First-principles data

We ran EAM (force field) on Ni6TaW in No. 187 (remark: without LO-TO splitting) and found that its highest Γ-point phonon frequency is 297 cm-1. We ran DFT-PBE on C2HfSi in No. 160 (remark: without LO-TO splitting) and found that its highest Γ-point phonon frequency is 766 cm-1. We ran SevenNet-l3i5 (machine-learned potential) on O4TeZr in No. 65 (remark: without LO-TO splitting) and found that its highest Γ-point phonon frequency is 621 cm-1. When zirconium mononitride in No. 225 (using the TiN cell parameters) is calculated with AM05 (remark: without LO-TO splitting), the highest Γ-point phonon frequency is 739 cm-1. When Ag2In2SeTe3 in No. 5 is calculated with PET-MAD-S 1.6+D3(BJ) (machine-learned potential) (remark: without LO-TO splitting), the highest Γ-point phonon frequency is 194 cm-1. We ran DFT (LDA) on indium monosulfide in No. 187 (remark: without LO-TO splitting) and found that its highest Γ-point phonon frequency is 299 cm-1. When InS (Pnnm) is measured, the highest zone-centre phonon is 317.6 cm⁻¹ (single crystal, 300 K, Raman scattering). We ran DFT-PBE on wurtzite gallium(III) phosphide in No. 186 (under uniaxial strain of +2.4% in the [11-20] direction, other dimensions fixed) (remark: without LO-TO splitting) and found that its highest Γ-point phonon frequency is 347 cm-1. Experimentally, unstrained GaP (F-43m) has a highest zone-centre phonon of 364.2 cm⁻¹ (far-infrared ellipsometry). When Co2IrRu in No. 123 (using the TaIrCo2 cell parameters) is calculated with PET-OMat-S (machine-learned potential) (remark: without LO-TO splitting), the highest Γ-point phonon frequency is 180 cm-1. We ran PET-OMAD-S (machine-learned potential) on Li2NaGa2 in I4/mmm (remark: without LO-TO splitting) and found that its highest Γ-point phonon frequency is 356 cm-1. We ran SevenNet-l3i5 (machine-learned potential) on AlAs4GaIn2 in No. 111 (remark: without LO-TO splitting) and found that its highest Γ-point phonon frequency is 309 cm-1. When NbO6ScSr2 in No. 123 is calculated with MACE-MPA-0 (machine-learned potential) (remark: without LO-TO splitting), the highest Γ-point phonon frequency is 759 cm-1. We ran DFT-PBE on SeSn3Te2 in No. 164 (at 4 gigapascals) (remark: without LO-TO splitting) and found that its highest Γ-point phonon frequency is 152 cm-1. We ran PET-OMAD-S (machine-learned potential) on LiPb2C4 in Amm2 (remark: without LO-TO splitting) and found that its highest Γ-point phonon frequency is 1746 cm-1. When F4MgZn in No. 113 is calculated with SevenNet-0+D3(BJ) (machine-learned potential) (remark: without LO-TO splitting), the highest Γ-point phonon frequency is 502 cm-1. We ran DFT-PBEsol on Ge2Se3Sn in No. 139 (remark: without LO-TO splitting) and found that its highest Γ-point phonon frequency is 142 cm-1. When FeCoS2 in R-3m is calculated with PET-OMat-S (machine-learned potential) (remark: without LO-TO splitting), the highest Γ-point phonon frequency is 262 cm-1. We ran PET-MAD-S 1.6 (machine-learned potential) on HfMoO6Sr in No. 216 (remark: without LO-TO splitting) and found that its highest Γ-point phonon frequency is 936 cm-1. When a 2D slab of BiGeS4Sb is calculated with DFT-PBEsol (remark: without LO-TO splitting), the highest Γ-point phonon frequency is 281 cm-1. We ran EAM (force field) on AlCu in No. 221 (remark: without LO-TO splitting) and found that its highest Γ-point phonon frequency is 240 cm-1. We ran DFT-PBE on CuAu-ordered InGaSb2 in P-4m2 (+2.4% uniaxial strain along [100], other dimensions held) (remark: without LO-TO splitting) and found that its highest Γ-point phonon frequency is 194 cm-1. When GeO4Si in No. 109 (-1% strain applied along the [001] axis) is calculated with DFT-PBEsol (remark: without LO-TO splitting), the highest Γ-point phonon frequency is 881 cm-1. When GeO4Sn in No. 14 ((001) plane strained biaxially by +0.8%) is calculated with PET-MAD-S 1.6 (machine-learned potential) (remark: without LO-TO splitting), the highest Γ-point phonon frequency is 716 cm-1. When Ga2AlAs3 in Imm2 (-1.6% biaxial strain in the (001) plane) is calculated with PBE+D3(BJ) (remark: without LO-TO splitting), the highest Γ-point phonon frequency is 373 cm-1. We ran PET-MAD-S 1.6 (machine-learned potential) on hafnium titanate in No. 119 (remark: without LO-TO splitting) and found that its highest Γ-point phonon frequency is 676 cm-1. When lonsdaleite germanium ((10-10) plane strained biaxially by -0.8%) is calculated with MACE-MPA-0+D3(BJ) (machine-learned potential) (remark: without LO-TO splitting), the highest Γ-point phonon frequency is 291 cm-1. In the lab, unstrained Ge (4-layer polytype, P63/mmc) shows a highest zone-centre phonon of 299 cm⁻¹ (powder, Raman). When β-NOTa (-3.6% strain applied along the [001] axis) is calculated with CHGNet 0.3.0 (machine-learned potential) (remark: without LO-TO splitting), the highest Γ-point phonon frequency is 725 cm-1. Experimentally, unstrained NOTa (P21/c) has a highest zone-centre phonon of 835 cm⁻¹ (powder, Raman at ambient conditions). When Al4Sb3As in P-43m is calculated with SevenNet-0 (machine-learned potential) (remark: without LO-TO splitting), the highest Γ-point phonon frequency is 315 cm-1. We ran Stillinger-Weber (force field) on CdHgSTe in No. 156 (remark: without LO-TO splitting) and found that its highest Γ-point phonon frequency is 328 cm-1. We ran SevenNet-0 (machine-learned potential) on InN2Sc in No. 123 (remark: without LO-TO splitting) and found that its highest Γ-point phonon frequency is 445 cm-1. When C3NbTa2 in No. 164 is calculated with PET-OMat-S (machine-learned potential) (remark: without LO-TO splitting), the highest Γ-point phonon frequency is 622 cm-1. When Pb2SSe in No. 10 is calculated with DFT-PBEsol (remark: without LO-TO splitting), the highest Γ-point phonon frequency is 208 cm-1. We ran DFT-PBE on AuKO6Se in No. 149 (at 8 gigapascals) (remark: without LO-TO splitting) and found that its highest Γ-point phonon frequency is 684 cm-1.